Simulation summary

Task: estimate the a learned potential, on a structure that the potential relaxed and DFT didn't result for InAg2I5 (C2).
Answer: equilibrium volume V_0 from ML force field relaxation only (no DFT relaxation) 37.09 Å3/atom, energy of formation ΔE_f from a machine-learned interatomic potential at the geometry optimized with that potential rather than DFT -0.436 eV per atom and machine-learned force field energy above the hull of competing phases (MLFF-optimised geometry, not optimised by DFT) 32 meV/atom

Task: estimate the a learned potential, on a structure that the potential relaxed and DFT didn't result for In2Ca3 (P4132).
Answer: equilibrium volume V_0 from ML force field relaxation only (no DFT relaxation) 29.64 Å3/atom, energy of formation ΔE_f from a machine-learned interatomic potential at the geometry optimized with that potential rather than DFT -0.342 eV per atom and machine-learned force field energy above the hull of competing phases (MLFF-optimised geometry, not optimised by DFT) 90 meV/atom

Q: What does a learned potential, on a structure that the potential relaxed and DFT didn't give for Mn4W2TaB4 (I4/mmm)?
A: The equilibrium volume V_0 from ML force field relaxation only (no DFT relaxation) is 10.42 Å3/atom, the energy of formation ΔE_f from a machine-learned interatomic potential at the geometry optimized with that potential rather than DFT is -0.299 eV per atom and the machine-learned force field energy above the hull of competing phases (MLFF-optimised geometry, not optimised by DFT) is 125 meV/atom.

Task: estimate the a learned potential, on a structure that the potential relaxed and DFT didn't result for VAlO3 (R-3).
Answer: equilibrium volume V_0 from ML force field relaxation only (no DFT relaxation) 9.23 Å3/atom, energy of formation ΔE_f from a machine-learned interatomic potential at the geometry optimized with that potential rather than DFT -2.995 eV per atom and machine-learned force field energy above the hull of competing phases (MLFF-optimised geometry, not optimised by DFT) 31 meV/atom

Task: estimate the a learned potential, on a structure that the potential relaxed and DFT didn't result for Fe18ReMo4VLu12 (P-3m1).
Answer: equilibrium volume V_0 from ML force field relaxation only (no DFT relaxation) 16.10 Å3/atom, energy of formation ΔE_f from a machine-learned interatomic potential at the geometry optimized with that potential rather than DFT -0.029 eV per atom and machine-learned force field energy above the hull of competing phases (MLFF-optimised geometry, not optimised by DFT) 77 meV/atom

Q: What does a learned potential, on a structure that the potential relaxed and DFT didn't give for CoMo2As3 (P63/mmc)?
A: The equilibrium volume V_0 from ML force field relaxation only (no DFT relaxation) is 15.16 Å3/atom, the energy of formation ΔE_f from a machine-learned interatomic potential at the geometry optimized with that potential rather than DFT is -0.310 eV per atom and the machine-learned force field energy above the hull of competing phases (MLFF-optimised geometry, not optimised by DFT) is 21 meV/atom.

Task: estimate the a learned potential, on a structure that the potential relaxed and DFT didn't result for SnNaSe (P-3m1).
Answer: equilibrium volume V_0 from ML force field relaxation only (no DFT relaxation) 30.95 Å3/atom, energy of formation ΔE_f from a machine-learned interatomic potential at the geometry optimized with that potential rather than DFT -0.733 eV per atom and machine-learned force field energy above the hull of competing phases (MLFF-optimised geometry, not optimised by DFT) 90 meV/atom

Q: What does a learned potential, on a structure that the potential relaxed and DFT didn't give for Sn8MgS21 (Cm)?
A: The equilibrium volume V_0 from ML force field relaxation only (no DFT relaxation) is 27.02 Å3/atom, the energy of formation ΔE_f from a machine-learned interatomic potential at the geometry optimized with that potential rather than DFT is -0.456 eV per atom and the machine-learned force field energy above the hull of competing phases (MLFF-optimised geometry, not optimised by DFT) is 78 meV/atom.

Task: estimate the a learned potential, on a structure that the potential relaxed and DFT didn't result for LiPtSb (P63/mmc).
Answer: equilibrium volume V_0 from ML force field relaxation only (no DFT relaxation) 17.25 Å3/atom, energy of formation ΔE_f from a machine-learned interatomic potential at the geometry optimized with that potential rather than DFT -0.588 eV per atom and machine-learned force field energy above the hull of competing phases (MLFF-optimised geometry, not optimised by DFT) 56 meV/atom

Q: What does a learned potential, on a structure that the potential relaxed and DFT didn't give for Sc3B4C (Cmcm)?
A: The equilibrium volume V_0 from ML force field relaxation only (no DFT relaxation) is 10.17 Å3/atom, the energy of formation ΔE_f from a machine-learned interatomic potential at the geometry optimized with that potential rather than DFT is -0.742 eV per atom and the machine-learned force field energy above the hull of competing phases (MLFF-optimised geometry, not optimised by DFT) is 79 meV/atom.

Task: estimate the a learned potential, on a structure that the potential relaxed and DFT didn't result for Al3RhY2LaSi2 (Amm2).
Answer: equilibrium volume V_0 from ML force field relaxation only (no DFT relaxation) 19.88 Å3/atom, energy of formation ΔE_f from a machine-learned interatomic potential at the geometry optimized with that potential rather than DFT -0.853 eV per atom and machine-learned force field energy above the hull of competing phases (MLFF-optimised geometry, not optimised by DFT) 18 meV/atom

Task: estimate the a learned potential, on a structure that the potential relaxed and DFT didn't result for CuPbO2 (Imma).
Answer: equilibrium volume V_0 from ML force field relaxation only (no DFT relaxation) 13.88 Å3/atom, energy of formation ΔE_f from a machine-learned interatomic potential at the geometry optimized with that potential rather than DFT -0.933 eV per atom and machine-learned force field energy above the hull of competing phases (MLFF-optimised geometry, not optimised by DFT) 15 meV/atom

Q: What does a learned potential, on a structure that the potential relaxed and DFT didn't give for MgInAlSiS6 (P31)?
A: The equilibrium volume V_0 from ML force field relaxation only (no DFT relaxation) is 21.94 Å3/atom, the energy of formation ΔE_f from a machine-learned interatomic potential at the geometry optimized with that potential rather than DFT is -1.083 eV per atom and the machine-learned force field energy above the hull of competing phases (MLFF-optimised geometry, not optimised by DFT) is 39 meV/atom.

Q: What does a learned potential, on a structure that the potential relaxed and DFT didn't give for NaLiHgGe (Pnma)?
A: The equilibrium volume V_0 from ML force field relaxation only (no DFT relaxation) is 20.48 Å3/atom, the energy of formation ΔE_f from a machine-learned interatomic potential at the geometry optimized with that potential rather than DFT is -0.250 eV per atom and the machine-learned force field energy above the hull of competing phases (MLFF-optimised geometry, not optimised by DFT) is 38 meV/atom.

Q: What does a learned potential, on a structure that the potential relaxed and DFT didn't give for Zn3As2 (Pmma)?
A: The equilibrium volume V_0 from ML force field relaxation only (no DFT relaxation) is 20.39 Å3/atom, the energy of formation ΔE_f from a machine-learned interatomic potential at the geometry optimized with that potential rather than DFT is -0.158 eV per atom and the machine-learned force field energy above the hull of competing phases (MLFF-optimised geometry, not optimised by DFT) is 62 meV/atom.
In the lab, Zn3As2 (I41/acd) shows a formation enthalpy of -136.4 kJ/mol, or -0.2827 eV/atom (emf of a molten-salt cell). In the lab, Zn3As2 (Pn-3m) shows a volume of 19.61 Å³/atom (diffraction).

Task: estimate the a learned potential, on a structure that the potential relaxed and DFT didn't result for MgLiBP2 (P-42m).
Answer: equilibrium volume V_0 from ML force field relaxation only (no DFT relaxation) 18.43 Å3/atom, energy of formation ΔE_f from a machine-learned interatomic potential at the geometry optimized with that potential rather than DFT -0.347 eV per atom and machine-learned force field energy above the hull of competing phases (MLFF-optimised geometry, not optimised by DFT) 397 meV/atom